1. YPt5Al (space group P4/mmm), (111) surface: DFT-r2SCAN E_surf 1.74 J/m^2
2. caesium hexafluorobismuthate (space group R-3, No. 148): DFT-r2SCAN net magnetic moment μ 0.00 μ_B/atom
3. indium titanium oxide In₂TiO₂ (space group C2/m, No. 12): DFT-r2SCAN shear elastic modulus 20 GPa, elastic modulus (E) 53 GPa
4. ZnReO3F3 (space group Pmn21): r2SCAN+rVV10 calculated density 5.14 g/cm³, energy above the convex hull of competing phases 2 meV atom⁻¹
5. manganese cobalt antimonide MnCoSb (space group P4/nmm, No. 129): DFT-r2SCAN site magnetic moment (max.) 3.81 μ_B, saturation magnetisation μ_0M_s 1.18 T, abs((N_↑ − N_↓)/(N_↑ + N_↓)) at EF 36 %, lowest energy among non-FM spin configurations, referenced to FM 7.8 meV per magnetic atom [lab value: MnCoSb (Fm-3m): saturation moment per atom 1.333 μB (magnetization)]
6. NaCaSbTe₃ (space group Cm, No. 8): r2SCAN+rVV10 average volume per atom 31.9 Å3/atom
7. KGe3P3 (space group Pbam): DFT-HSE06 computed direct band gap 2.08 eV
8. indium molybdenum oxide In₂Mo₅O₁₀ (space group P-1, No. 2): DFT-r2SCAN average volume per atom 14.3 Å3/atom
9. Y3TaO7 (space group C2221), interstitial H: the study of a defect (r2SCAN, against HSE06's band edges) defect formation energy at mid-gap under the most favorable growth conditions 0.77 eV
10. thallium lead telluride TlPb₁₅Te₁₆ (space group Im-3m, No. 229): DFT-r2SCAN incompressibility 41 GPa
11. sodium tin oxide Na₂Sn₃O₇ (space group P-1, No. 2), (001) facet: DFT-r2SCAN valence band maximum below the vacuum level 4.92 eV
12. intermetallic VIr₄Zn₃ (space group Pmmn, No. 59): DFT-r2SCAN shear elastic modulus 101 GPa, elastic modulus (E) 266 GPa
13. lithium scandium sulfide LiScS₂ (space group R-3m, No. 166): DD-r2SCANH excess of the smallest direct bandgap over the fundamental bandgap at the DD-r2SCANH level 1.10 eV
14. LiMg₂Al₂PTe₄ (space group C2, No. 5): DFT-r2SCAN average volume per atom 29.0 Å3/atom
15. ZnSiN2 (space group P-4m2): DFT-HSE06 average volume per atom 10.2 Å3/atom
16. Sc₇As₃S₆(2-1-12) surface (space group P-31m, No. 162): DFT-r2SCAN valence band maximum below the vacuum level 4.75 eV
17. K2TeO4 (space group Pbcn): DFT-r2SCAN net magnetic moment μ 0.00 μ_B/atom
18. Cu6Cd6Al5GeS18 (space group P1): r2SCANh ΔEf -0.85 eV atom⁻¹
19. titanium aluminum silicide Ti₃Al₂Si₄ (space group Amm2, No. 38): DFT-r2SCAN calculated density 3.90 g/cm³, energy above the convex hull of competing phases 29 meV atom⁻¹, cohesive energy of the solid 4.96 eV atom⁻¹, DOS(EF) 0.41 per eV per atom
20. Ge₂MoN₄ (space group P6₃/mmc, No. 194): DFT-r2SCAN calculated density 6.15 g/cm³, energy above the convex hull of competing phases -51 meV atom⁻¹, cohesive energy of the solid 5.00 eV atom⁻¹
21. RbCrGeSe2S2 (space group R3), (0001) surface: DFT-r2SCAN E_surf 0.07 J/m^2
22. WAl3 (space group C2/m), (40-1) surface: DFT-r2SCAN E_surf 2.05 J/m^2
23. calcium chromium vanadium oxide Ca₈Cr₇VO₃₂ (space group I222, No. 23): r2SCAN+U ΔEf -2.46 eV atom⁻¹
24. lanthanum silver aluminum oxide LaAg₃Al₄O₁₂ (space group Im-3, No. 204), neutral vacant oxygen site: DFT-r2SCAN change in total supercell magnetisation on introducing a vacancy 0.00 μ_B